DFT results

* HfV2O [Cmmm]: r²SCAN+SOC electronic DOS in a window of about ±0.2 eV centered on the Fermi energy 0.708 states/eV per atom, maximum spin magnetic moment on a single atom 0.564 μB, magnitude of the largest atomic orbital magnetic moment 0.010 μB
* burnt lime, ε$_{biax}$ = +2% in the (110) plane: rigid-ion Morse (force field) atomic volume 13.9 Å^3/atom [observed: unstrained CaO (Fm-3m): volume = 13.94 Å³/atom (298 K, diffraction)]
* Mg2RuGa3 [R-3m]: PET-OMat-S (machine-learned potential) elastic stiffness c44 59.95 GPa, Hill-averaged Poisson ratio 0.271, longitudinal wave speed c$_L$ in a polycrystal 5.249 km s⁻¹, polycrystalline shear wave velocity 2.942 km s⁻¹, θ$_D$ from the mean sound velocity 379.2 K
* ordered Zr$_{0.5}$Ti$_{0.5}$Te$_2$Br$_2$ [C2, monoclinic]: r²SCAN+D3(BJ) atomic volume 29.9 Å^3/atom
* CuInBi [P63mc]: r²SCAN lowest zone-center optical phonon frequency (negative if imaginary) 34.96 cm⁻¹
* 1T-TaS2 [P-3m1], +3.6% uniaxial strain along [11-20]: rVV10 lowest zone-center optical phonon frequency (negative if imaginary) 192.5 cm⁻¹
* ZrNbV$_4$ [F-43m, cubic], +1% [111] uniaxial strain: r²SCAN lowest zone-center optical phonon frequency (negative if imaginary) 154.0 cm⁻¹
* CrB-type YSi [Cmcm]: HSE electronic DOS in a window of about ±0.2 eV centered on the Fermi energy 0.403 states/eV per atom, avg. Fermi velocity v$_F$ 5.513 10⁵ m/s
* ZrIn$_2$Al [I4/mmm, tetragonal]: r²SCAN phonon contribution to the basal-plane electrical resistivity at 300 K 11.57 uOhm cm, phonon-induced electrical resistivity in the c direction at 300 K 12.01 uOhm cm, electron-phonon coupling parameter 0.209, electron MFP at 300 K 15.95 nm
* Sc$_6$In$_4$GaSn [I4/mmm, tetragonal]: GGA-PBEsol bulk modulus K 75 GPa
* ordered Sn$_{0.5}$Ge$_{3.5}$C [I-4m2, tetragonal], ε$_{biax}$ = +2% in the (100) plane: vdW-DF-cx (remark: doubtful) electronic DOS in a window of about ±0.2 eV centered on the Fermi energy 0.300 states/eV per atom
* YSc$_3$In$_2$N$_6$ [P3m1, trigonal], ε$_{biax}$ = +4.5% in the (10-10) plane: HSE calculated band gap 1.34 eV
* Ag2SnPbBr6 [Cm]: RS-DDH+SOC calculated band gap 3.31 eV
* Ba$_4$Mg$_4$Cu$_3$Ag [I4mm, tetragonal]: r²SCAN heat of formation -0.05 eV/atom
* ordered Sr$_{0.5}$Ca$_{0.5}$S [R-3m, rhombohedral]: LDA atomic volume 23.6 Å^3/atom
* Ca$_2$CoZnO$_2$Se$_2$ [P3m1, trigonal]: HSE (remark: not the ground state) lowest zone-center optical phonon frequency (negative if imaginary) 55.85 cm⁻¹
* BaSrPI [R3m, rhombohedral]: HSE calculated band gap 2.21 eV
* YPtAu$_2$ [I4/mmm, tetragonal]: MACE-MPA-0 (machine-learned potential) (remark: without LO-TO splitting) highest optical phonon frequency at Γ 162 cm⁻¹
* lithium fluorosulfate [C2/m, monoclinic]: MS-B86bl (remark: doubtful: it includes the strain energy of another functional's geometry) heat of formation -1.69 eV/atom
* NiCoO2 [R-3m], +1.2% biaxial strain in the (0001) plane: HSE electronic DOS in a window of about ±0.2 eV centered on the Fermi energy 0.086 states/eV per atom, energy difference ΔE with respect to the unstrained lattice 3.177 meV/atom, average in-plane stress (σ$_{xx}$ + σ$_{yy}$)/2 (tensile > 0) 4.448 GPa
* NaCdPO4 [I-4]: LDA atomic volume 14.8 Å^3/atom [observed: NaCdPO4 (Pna21): volume = 12.71 Å³/atom (diffraction)]
* In4AlGaP4Sb2 [P1]: GGA-PBEsol (remark: without LO-TO splitting) highest optical phonon frequency at Γ 408 cm⁻¹
* InSb$_2$ [P-3m1, trigonal]: r²SCAN in-plane ρλ product 9.274 10⁻¹⁶ Ω m², ρλ along the c-axis 8.827 10⁻¹⁶ Ω m²
* CsKAuP [P2$_1$/m, monoclinic]: GGA-PBEsol atomic volume 30.4 Å^3/atom